DFT results

| crystal | symmetry | system | observed | functional | remark | top zone-centre optical mode [cm-1] |
|---|---|---|---|---|---|---|
| Mo₄WNb | Cmm2, #35 | - | - | r²SCAN | without LO-TO splitting | 258 |
| ordered AlP₀.₅Sb₀.₅ | C2/m, #12 | fixed Ga₂PSb cell | - | GGA-PBEsol | without LO-TO splitting | 304 |
| ordered InP₀.₈Sb₀.₂ | Cm, #8 | uniaxial strain ε = +3% along [100] | - | PET-OMAD-S+D3(BJ) (machine-learned potential) | without LO-TO splitting | 328 |
| Zn₂MgS₂Te | Imm2, #44 | - | - | r²SCAN | without LO-TO splitting | 347 |
| YLi₂NaP₂ | P3̄m1, #164 | - | - | MACE-MPA-0 (machine-learned potential) | without LO-TO splitting | 441 |
| sulfur dioxide (SO₂) | P2₁2₁2₁, #19 | at p = 4 GPa | SO2 (Aea2) at ambient pressure: highest zone-centre phonon 1322 cm⁻¹ (infrared absorption) | vdW-DF-C09 | without LO-TO splitting | 1185 |
| LaBiAl2O6 | Imm2 | +3% uniaxial strain along [100] | - | SevenNet-0 (machine-learned potential) | without LO-TO splitting | 714 |
| LaTaAs | P4/nmm | - | - | GGA-PBEsol | without LO-TO splitting | 213 |
| Ta₂CSn | R3̄m, #166 | - | - | vdW-DF2 | without LO-TO splitting | 601 |
| Rb2NaAlF6 | P-3m1 | - | - | r²SCAN | without LO-TO splitting | 611 |
| AgNa₂Cl₃ | Immm, #71 | (001) in-plane biaxial strain of +2% | - | PET-OMat-S+D3(BJ) (machine-learned potential) | without LO-TO splitting | 184 |
| NaAgGa2Te4 | I-4 | - | - | GGA-PBEsol | without LO-TO splitting | 204 |
| In3GaSbAs3 | R3m | - | - | MACE-MPA-0 (machine-learned potential) | without LO-TO splitting | 227 |
| AlInMg₃S₆ | R3m, #160 | - | - | PET-OMat-S+D3(BJ) (machine-learned potential) | without LO-TO splitting | 446 |
| ZnCuSr₂N | P4/mmm, #123 | - | - | GGA-PBEsol | without LO-TO splitting | 641 |
| ScY₂Mg | P4/mmm, #123 | - | - | GGA-PBEsol | doubtful: it relaxed to a cell whose proportions differ from the given one's by over 8%; without LO-TO splitting | 218 |
| SnPtS2Se2 | C2/m | - | - | r2SCAN+rVV10 | without LO-TO splitting | 326 |
| SnTeS₄ | P2/m, #10 | - | - | BEEF-vdW | without LO-TO splitting | 316 |
| ZrHfAs₂S₂ | Imm2, #44 | - | - | GGA-PBEsol | without LO-TO splitting | 319 |
| In3GaP2Sb2 | Pmm2 | - | - | PET-MAD-S 1.6 (machine-learned potential) | without LO-TO splitting | 306 |
| CuNi₂Ru | P6̄m2, #187 | - | - | GGA-PBEsol | without LO-TO splitting | 289 |
| Ti4MoWC4 | Pm | +0.75% biaxial strain in the (001) plane | - | PET-MAD-S 1.6 (machine-learned potential) | without LO-TO splitting | 657 |
| Heusler InCu₂Y | Fm3̄m, #225 | - | - | HSE12s | without LO-TO splitting | 187 |
| EuOH | R-3m | -1.5% biaxial strain in the (0001) plane | - | r²SCAN | without LO-TO splitting | 957 |